Comparing methods with experiment: lattice constant a

antiperovskite Ti3TlC
- lab: 4.209 Å (cubic antiperovskite)
- calculated, GGA-PBEsol: 4.209 Å
- calculated, r²SCAN: 4.24 Å

Rb2LiFeF6 (R-3m)
- lab: 5.88 Å (diffraction)
- calculated, PBE+U: 5.984 Å

HAl5O8 (P63mc)
- lab: 5.575 Å (tohdite, powder)
- lab: 5.576 Å (299 K, neutron powder diffraction)
- calculated, r²SCAN: 5.577 Å

LiAg2Ge (Fm-3m)
- lab: 6.326 Å (diffraction)
- calculated, r²SCAN: 6.365 Å
- calculated, GGA-PBEsol: 6.3 Å
- calculated, GGA-PBE: 6.431 Å